Formula, Symmetry, Theory, Remark, Calculated band gap [eV], lab value
BaIr₂B₂, Fddd, HSE06, -, 0.00, -
BeV4Se8, F-43m, HSE06, -, 0.97, -
Sr₃SnS₄, R3m, HSE06, -, 1.57, -
Hf2InB2, P-6m2, r2SCAN, -, 0.00, -
GeAs, P3̄m1, r²SCAN+D4, -, 0.00, "GeAs (monoclinic layered, C2/m): band gap = 0.8 eV (single crystal, 77 K, scanning tunnelling spectroscopy)"
BiCuTe₂, P3m1, HSE06, without spin-orbit coupling, 1.06, -
RuS₂, Pnnm, HSE06, -, 1.74, RuS2 (Pa-3): band gap = 1.38 eV
chalcopyrite BeSiAs2, I-42d, HSE06, -, 1.65, -
rhombohedral BaTiO3, R3m, G0W0 with spin-orbit coupling, -, 4.44, BaTiO3 (P4mm): band gap = 3.2 eV
CuAlSi₂P₄, I4̄2m, HSE06, -, 1.28, -
AlRhO₃, P6₃/mmc, HSE06, -, 3.76, -
Cs5ScWO4(BO3)2, P21, r2SCAN, -, 4.08, -
PrIr2Si2, Pnma, r2SCAN, 4f levels left out, 0.00, -
WTe3O9, P31c, r²SCAN+rVV10, -, 3.25, -
CuHgZnGaTe₄, I4̄, r2SCAN, -, 0.62, -
Na₂Hg₇, R3̄m, r2SCAN, -, 0.00, -
CaTiO₃, R3c, DD-r²SCANH, -, 4.93, CaTiO3 (perovskite): band gap = 3.5 eV (approximate value)
TlIn₃P₄, P4̄3m, HSE06, -, 0.90, -
KSi2P3, C2/c, r2SCAN, -, 1.23, -
Mg₃VS₄, I4/mmm, HSE06, -, 2.92, -
TlInGa₂P₄, I4̄, HSE06, -, 1.44, -
K₅Re(CN)₆, C2/m, DD-r²SCANH with spin-orbit coupling, -, 5.42, -
Co₂Be₉Al, P4̄m2, r2SCAN, -, 0.00, -
Ga₂Al₃SeI₈Br, P1, HSE06, -, 4.04, -